First-principles data

[HSE06] SrAg2GeS4 in I222, Na substituting for Ag, 1 in 8: calculated largest gap near EF = 1.628 eV, calculated energy gap between occupied and unoccupied states = 1.628 eV; vs measured: undoped SrAg2GeS4 (tetragonal Ag2BaGeS4 type, I-42m): band gap 1.73 eV (powder, diffuse reflectance)
[PBEsol+DMFT] tetragonal SrRhNiGa2(100) slab in I-4m2, 4.1 Å thick film: calculated band gap = 0.00 eV
[MACE-MPA-0 (machine-learned potential)] TaIrSi in Pnma, Bi replacing Ir, on 1 of 8 sublattice sites: ΔE_sub = 5.64 eV
[HSE06] orthorhombic MnCo5Ni4 in Pmmm: net spin moment = 1.74 μB per atom
[PBEsol] rhombohedral Ta4Nb2Al7 in R3m: mean density of states in a window of roughly ±0.4 eV centred on EF = 0.592 states/eV per atom, ΔE_mix vs. R-3m Ta6Al7 and R-3m Nb6Al7 = 1.870 meV/atom
[PET-MAD-S 1.6 (machine-learned potential)] monoclinic TiSn3S4Se4 in Pm, V_S× (site 1 of 4), 24-atom simulation cell, with respect to the elemental phases (remark: doubtful: it includes the strain energy of another functional's geometry): ΔEf = 1.82 eV
[r²SCAN] tetragonal TiCuAl in I4mm: mean density of states in a window of roughly ±0.4 eV centred on EF = 0.651 states/eV per atom
[r²SCAN] tetragonal Nb3B2 in P4/mbm, Ti_Nb (6-fold site), 1 in every 18 substituted: ΔE_sub = 0.19 eV